{"formula": "Mo₂SSe₂Te", "sg": "No. 156", "xc": "PBE+D3(BJ)", "cell volume per atom [Å³/atom]": 20.0}
{"formula": "Os2B3C", "sg": "Pmn21", "case": "at 8 GPa", "xc": "PET-MAD-S 1.6 (machine-learned potential)", "cell volume per atom [Å³/atom]": 8.7}
{"formula": "SnSi4Ge5", "sg": "Cm", "xc": "GFN1-xTB (tight binding)", "cell volume per atom [Å³/atom]": 23.9}
{"formula": "Sr₂HfTiO₆", "sg": "No. 87", "xc": "WC", "cell volume per atom [Å³/atom]": 12.6}
{"formula": "Ca4Mg7Zn", "sg": "Amm2", "xc": "MACE-MPA-0 (machine-learned potential)", "cell volume per atom [Å³/atom]": 27.3}
{"formula": "ordered CdSe₀.₇₅Te₀.₂₅", "sg": "No. 156", "case": "-2.4% biaxial strain in the (0001) plane", "xc": "DFT (LDA)", "cell volume per atom [Å³/atom]": 28.1}
{"formula": "Sr₂HfSnO₆", "sg": "No. 127", "xc": "DFT-PBE", "cell volume per atom [Å³/atom]": 13.8}
{"formula": "TlPb", "sg": "No. 166", "xc": "PET-OMat-S (machine-learned potential)", "cell volume per atom [Å³/atom]": 31.6}
{"formula": "rock-salt LaP", "sg": "Fm-3m", "measured": "volume = 27.34 Å³/atom (diffraction)", "xc": "DFT-PBEsol", "cell volume per atom [Å³/atom]": 26.7}
{"formula": "ordered Cd₀.₄Zn₀.₆S", "sg": "No. 160", "case": "-3% biaxial strain in the (11-20) plane", "xc": "Stillinger-Weber (force field)", "cell volume per atom [Å³/atom]": 20.9}
{"formula": "BeAu2SiC2", "sg": "P-6m2", "xc": "r2SCAN+rVV10", "cell volume per atom [Å³/atom]": 13.4}
{"formula": "θ-Al₂Cu", "case": "at 9 GPa", "measured": "Al2Cu (I4/mcm) at ambient pressure: volume = 14.96 Å³/atom (diffraction)", "xc": "DFT (LDA)", "cell volume per atom [Å³/atom]": 13.2}
{"formula": "ThNi₂", "sg": "No. 227", "measured": "ThNi2 (P6/mmm): volume = 17.34 Å³/atom (diffraction)", "xc": "SevenNet-0 (machine-learned potential)", "cell volume per atom [Å³/atom]": 16.3}
{"formula": "Au₃Ag₂In₂Sn₃", "sg": "No. 12", "xc": "DFT-PBEsol", "cell volume per atom [Å³/atom]": 22.6}
{"formula": "GaB₅N₄P₂", "sg": "No. 8", "xc": "DFT (LDA)", "cell volume per atom [Å³/atom]": 12.3}
{"formula": "ordered Hf₁.₅Ti₀.₅N", "sg": "No. 38", "case": "+1.2% uniaxial strain along [001]", "xc": "PET-OMat-S (machine-learned potential)", "cell volume per atom [Å³/atom]": 14.8}
{"formula": "GeSiC2", "sg": "P-3m1", "xc": "rev-vdW-DF2", "cell volume per atom [Å³/atom]": 12.8}
{"formula": "BAlN2", "sg": "P-4m2", "case": "-0.5% biaxial strain in the (001) plane", "xc": "DFT-PBEsol", "cell volume per atom [Å³/atom]": 8.0}
{"formula": "TiSi₂TaC₄", "sg": "No. 156", "case": "-0.8% biaxial strain in the (11-20) plane", "xc": "DFT-PBE", "cell volume per atom [Å³/atom]": 12.0}
{"formula": "CdMg₂CoO₄", "sg": "No. 6", "xc": "PET-OMat-S (machine-learned potential)", "cell volume per atom [Å³/atom]": 13.4}
{"formula": "Ba3Al2Si2", "sg": "Immm", "case": "+1.5% biaxial strain in the (100) plane", "measured": "unstrained Ba3Al2Si2 (Immm): volume = 29.86 Å³/atom (diffraction)", "xc": "DFT-r2SCAN", "cell volume per atom [Å³/atom]": 32.4}
{"formula": "EuBaTi₂O₆", "sg": "No. 123", "xc": "MACE-MPA-0 (machine-learned potential)", "cell volume per atom [Å³/atom]": 12.7}
{"formula": "TaPtS4", "sg": "P2/m", "xc": "PBE+D3(BJ)", "cell volume per atom [Å³/atom]": 19.1}
{"formula": "Ba₂BiTaO₆", "sg": "No. 123", "xc": "CHGNet 0.3.0 (machine-learned potential)", "cell volume per atom [Å³/atom]": 16.4}
{"formula": "NbSi₆C₇", "sg": "No. 160", "xc": "CHGNet 0.3.0 (machine-learned potential)", "cell volume per atom [Å³/atom]": 11.0}
{"formula": "In₃AlP₂As₂", "sg": "No. 5", "xc": "DFT (LDA)", "cell volume per atom [Å³/atom]": 24.9}
{"formula": "In4AlP2Sb3", "sg": "Imm2", "case": "+0.5% biaxial strain in the (001) plane", "xc": "DFT-PBEsol", "cell volume per atom [Å³/atom]": 29.7}
{"formula": "Mn2Fe2CoNi3", "sg": "P4mm", "case": "at 10 GPa", "xc": "SevenNet-0 (machine-learned potential)", "cell volume per atom [Å³/atom]": 10.3}
{"formula": "LaAgCu", "sg": "No. 187", "xc": "PET-OMat-S (machine-learned potential)", "cell volume per atom [Å³/atom]": 23.0}
{"formula": "c-BP", "measured": "volume = 11.77 Å³/atom (diffraction)", "xc": "rVV10", "cell volume per atom [Å³/atom]": 12.0}
{"formula": "spinel CdCr2O4", "sg": "Fd-3m", "measured": "volume = 11.34 Å³/atom (diffraction)", "xc": "DFT-PBEsol", "cell volume per atom [Å³/atom]": 11.3}
{"formula": "Mn₃O₂F₄", "sg": "No. 31", "xc": "DFT-PBE", "cell volume per atom [Å³/atom]": 11.8}